First-principles data

RbKCa2P2 (P4mm)
functional: TPSSh
calculated minimum direct band gap: 2.502 eV

Al<sub>2</sub>GaN<sub>3</sub> (P-3m1)
functional: DSH
calculated E<sub>g</sub>: 4.85 eV
measured: Al2GaN3 (alloy, P63mc): band gap = 4.87 eV (film, optical transmittance and reflectance)

AlIn<sub>2</sub>Cu<sub>3</sub>O<sub>6</sub> (C2/m)
functional: SG4
m<sub>e</sub>*: 0.53 mₑ

Ru<sub>3</sub>Nb (I4/mmm)
functional: MS0
density of states within about 0.2 eV of the Fermi energy: 0.979 states/eV per atom
Fermi velocity averaged over the Fermi surface: 4.850 10⁵ m/s

AlGa<sub>3</sub>N<sub>3</sub>P (P3m1)
functional: HSE06
calculated E<sub>g</sub>: 0.00 eV

Bi2Pd (I4/mmm)
functional: PBEsol
formation energy from the elements: -0.23 eV/atom

SnAg<sub>2</sub>SrSi (I4mm), on the lattice of SrMg2SnSi
functional: PBEsol
phonon resistivity ρ<sub>ph</sub> perpendicular to c at T = 300 K: 23.09 micro-ohm cm
c-axis electron-phonon resistivity at 300 K: 13.73 micro-ohm cm
electron-phonon interaction constant lambda: 0.393
electronic mean free path at T = 300 K: 9.222 nm

Zn4As2IBr (I-4)
functional: HSEsol
calculated E<sub>g</sub>: 2.05 eV

rhombohedral germanium(II) telluride, +0.5% uniaxial strain along [1-100]
functional: HSE06
calculated E<sub>g</sub>: 0.73 eV
measured: unstrained GeTe (R3m): optical gap = 0.5 eV

In<sub>2</sub>AuPd (P-3m1), -1.5% biaxial strain in the (0001) plane
functional: TPSS
density of states within about 0.2 eV of the Fermi energy: 0.453 states/eV per atom
Fermi velocity averaged over the Fermi surface: 8.774 10⁵ m/s

VNbTa<sub>2</sub>S<sub>8</sub> (Pmm2)
functional: HSE06+D3(BJ)
remark: doubtful: the cell isn't fully relaxed
atomic volume: 18.1 A^3/atom

MoTaAsP (Imm2)
functional: rSCAN
atomic volume: 15.9 A^3/atom

HgMgCaF<sub>6</sub> (Imm2)
functional: SevenNet-l3i5 (machine-learned potential)
formation energy from the elements: -2.92 eV/atom

ZrSn3S4Se4 (P3m1)
functional: r²SCAN+D3(BJ)
D<sub>calc</sub>: 4.981 g cm⁻³
mean nearest-neighbour distance: 2.592 Å
cell length a: 7.507 Å
unit-cell edge length c: 6.089 Å
average distance from the Zr site to its 6 nearest neighbors: 2.656 Å

MoSnS<sub>3</sub>Te (P3m1)
functional: PBEsol
density of states within about 0.2 eV of the Fermi energy: 0.153 states/eV per atom

B2 GaRh (Pm-3m)
functional: HSE06
density of states within about 0.2 eV of the Fermi energy: 0.237 states/eV per atom
Fermi velocity averaged over the Fermi surface: 7.099 10⁵ m/s